{"compound": "rhombohedral intermetallic CaCuZnAl", "space_group": "No. 160", "method": "r2SCAN", "ω_p [eV]": 5.56, "root-mean-square Fermi velocity [×10⁵ m/s]": 7.89, "product of resistivity and mean free path [×10⁻¹⁶ Ω m²]": 13.7, "smallest principal plasma frequency [eV]": 3.63, "largest principal value of ω_p [eV]": 6.31, "ρ × λ (best axis) [×10⁻¹⁶ Ω m²]": 11.2}
{"compound": "CsGaH3", "space_group": "P-1", "method": "r2SCAN", "m_e* (11° from [01−1]) [m_e]": 0.42, "m_e* (5° from [011]) [m_e]": 0.44, "m_n* at 10° to the bc-plane normal [m_e]": 0.69}
{"compound": "LaPt2", "space_group": "P6/mmm", "method": "r2SCAN", "theoretical E_g (with SOC) [eV]": 0.00, "observed": "LaPt2 (Fd-3m): band gap 0 eV (a metal, no gap)"}
{"compound": "hexagonal MnCoGe (manganese cobalt germanide)", "space_group": "No. 189", "method": "r2SCAN", "absorptive part of the interband relative permittivity at 0.5 eV": 24, "absorptive part of the interband relative permittivity at 0.75 eV": 22, "absorptive part of the interband relative permittivity at 1 eV": 23, "absorptive part of the interband relative permittivity at 1.25 eV": 19, "absorptive part of the interband relative permittivity at 1.5 eV": 26, "absorptive part of the interband relative permittivity at 2 eV": 28}